## Ca2MgMn2As2O2 (I-4m2)
DFT-r2SCAN results
density: 4.38 g/cm³
ΔE vs. competing phases: 236 meV atom⁻¹
cohesive energy per atom: 4.29 eV atom⁻¹
Fermi-level density of states: 0.16 per eV per atom

## LaAgOTe (No. 129)
r2SCAN+rVV10 results
volume per atom: 22.0 Å³/atom

## titanium trichloride (No. 15)
r2SCAN+U+rVV10 results
volume per atom: 22.2 Å³/atom
experimental value: TiCl3 (R-3): volume = 24.04 Å³/atom (diffraction)

## LiCrVCl6 (P-31c)
DFT-PBE results
largest local moment: 3.13 μ_B
volume magnetization μ_0M: 0.39 T
FM stabilisation energy against the most favourable competing order: 37 meV per magnetic atom

## La₅MgPdSi₃ (No. 44)
DFT-r2SCAN results
total magnetic moment per atom: 0.00 Bohr magnetons per atom

## Sr₂MnTeO₆ (No. 14)
r2SCAN+U results
largest local moment: 4.19 μ_B
volume magnetization μ_0M: 0.00 T
FM stabilisation energy against the most favourable competing order: -28 meV per magnetic atom

## Rb₂AgIrBr₆ (No. 225)
HSEsol results
calculated smallest direct band-gap energy E_g,dir: 1.51 eV
density: 5.45 g/cm³

## silver phosphate (No. 8)
mBJ results
calculated mBJ band gap: 1.83 eV

## bismuth telluroiodide (No. 156)
DFT-HSE06 results
calculated VBM–CBM gap: 1.63 eV
experimental value: optical gap = 0.39 eV (295 K, absorption)

## LiMnF₃ (No. 160)
r2SCAN+U results
calculated smallest direct band-gap energy E_g,dir: 4.34 eV

## Cu2SnO2 (P21/c)
DFT-r2SCAN results
formation enthalpy: -0.79 eV atom⁻¹

## germane (No. 80)
r2SCAN+rVV10 results
volume per atom: 9.6 Å³/atom

## CsFeO₂ (No. 64)
DFT-PBE results
density: 4.53 g/cm³
ΔE vs. competing phases: -142 meV atom⁻¹
cohesive energy per atom: 4.47 eV atom⁻¹

## LiLaTi₂O₆ (No. 155)
DFT-HSE06 results
calculated VBM–CBM gap: 3.82 eV

## MnI₂·2H₂O (No. 12)
r2SCAN+U+rVV10 results
formation enthalpy: -1.01 eV atom⁻¹
experimental value: MnI2(H2O)2 (phase not stated): formation enthalpy = -201.4 kcal/mol (298 K)

## KMnZrF₇ (No. 63)
r2SCAN+U results
remark: the magnetic order is undecided
total magnetic moment per atom: 0.50 Bohr magnetons per atom

## actinium fluoride (No. 194)
DFT-r2SCAN results
high-frequency dielectric constant ε_∞ (r2SCAN): 2.62

## SrVHO2 (P4/mmm), transition: Néel
r2SCAN fit to orders, Monte Carlo results
Néel temperature T_N from a fit to the energies of magnetic orderings: 429 K
experimental value: Néel temperature = 378 K

## Cd₂FeO₄ (No. 55), double counting: following, kelvin: 600
PBEsol+DMFT at 600 K, paramagnetic results
paramagnetic DFT+DMFT gap: 0.0 eV
max. long-lived local moment m_z (DMFT, PM phase): 3.9 μ_B
maximum root-mean-square z component of the instantaneous local moment in DMFT: 4.04 μ_B

## TiBe2Ge (I4/mmm)
DFT-r2SCAN results
bulk modulus B: 126 GPa

## FeSb3 (R-3c)
DFT-PBE results
density: 7.55 g/cm³
ΔE vs. competing phases: 198 meV atom⁻¹
cohesive energy per atom: 3.07 eV atom⁻¹
Fermi-level density of states: 0.90 per eV per atom

## BaBi2Sb (P-3m1)
optB86b-vdW results
total magnetic moment per atom: 0.00 Bohr magnetons per atom

## CuHgSi₂O₆ (No. 74)
DFT-r2SCAN results
remark: the magnetic order is undecided
largest local moment: 0.71 μ_B
volume magnetization μ_0M: 0.04 T
FM stabilisation energy against the most favourable competing order: 0.0 meV per magnetic atom

## LaNi₂ (No. 191)
DFT-PBE results
volume per atom: 19.4 Å³/atom
experimental value: LaNi2 (Fd-3m): volume = 16.29 Å³/atom (diffraction)